Calculated properties

Task: estimate the GGA-PBE result for the Co4SiGe3(010) surface in Cm (7.3 Å film).
Answer: D(E) averaged from about 0.2 eV below to about 0.2 eV above EF 0.830 states/eV per atom

Q: What does GGA-PBE give for Cs2TlGaCl3F3 in R3m?
A: The formation enthalpy is -1.8 eV/atom.

Task: estimate the GGA-PBEsol result for PtFeCo5Ni in Immm.
Answer: ρ_calc 11.21 g/cm3, mean distance to the closest neighbouring atom 2.497 Å, a 4.994 Å, b-axis length 5.018 Å, lattice parameter c 7.144 Å and average distance from Ni to its 12 nearest neighbors 2.510 Å

Task: estimate the PBE+D3 result for a sheet of SnO.
Answer: CBM depth below vacuum 2.4 eV

Q: What does DFT-LDA give for PbCdSeS in I-4m2?
A: The ρ_calc is 7.664 g/cm3, the mean distance to the closest neighbouring atom is 2.795 Å, the a is 5.725 Å, the lattice parameter c is 11.39 Å, the average distance from S to its 6 nearest neighbors is 2.833 Å and the average distance from Se to its 6 nearest neighbors is 2.883 Å.

Task: estimate the PET-OMat-S (machine-learned potential) result for GeSi11 in P-4m2.
Answer: formation enthalpy 0.0 eV/atom

Task: estimate the SCAN result for the AgCuGa2O4(11-20) surface in P-6m2 (7.5 Å film).
Answer: ionization potential (IP) 4.8 eV

Task: estimate the PBE+D3(BJ) result for Ga2Al4P3Sb3 in Pm.
Answer: mh* (harmonic average over directions) 0.199 mₑ

Task: estimate the MACE-MPA-0 (machine-learned potential) result for the ullmannite-type NiSbSe(001) surface (6.0 Å film).
Answer: surface energy 0.5 J m⁻²

Q: What does GGA-PBEsol give for the TiIrO4(010) surface in P21/c (7.3 Å film)?
A: The mean distance to the closest neighbouring atom is 1.903 Å, the slab thickness between the outermost nuclei is 6.504 Å and the shortest interatomic distance d_min is 1.806 Å.

Q: What does HSE06@PBE give for a 2D form of Sn2GeS2Se4 in Cm (1 layer)?
A: The calculated bandgap energy is 1.0 eV.

Task: estimate the PBEsol+D3 result for MgZn3SSe3 in Pm.
Answer: calculated largest eigenvalue gap in the neighborhood of the Fermi level 1.641 eV and calculated ε(lowest unoccupied) − ε(highest occupied) 1.641 eV

Q: What does HSE06@PBE give for a 2D form of GaS in R-3m (1 layer)?
A: The calculated bandgap energy is 3.4 eV.
As measured, GaS (3-layer polytype, R-3m) has a band gap of 2.55 eV (film, room-temperature photoluminescence).

Task: estimate the GGA-PBEsol result for boron substituting for nitrogen (B_N) in TaNbN2 in P-6 (1 in 18).
Answer: a 5.199 Å, lattice parameter c 5.802 Å, avg. dopant–NN distance (5 neighbors) 2.165 Å and relative variation of the volume per atom 0.805 %

Q: What does PBEsol+D3 give for Hg2ZnTe3 in Imm2?
A: The volume is 31 Å^3/atom.

Q: What does PBE+D3(BJ) give for the Cd2ZnTe3(11-20) surface in P3m1 (4.5 Å film)?
A: The CBM depth below vacuum is 3.2 eV.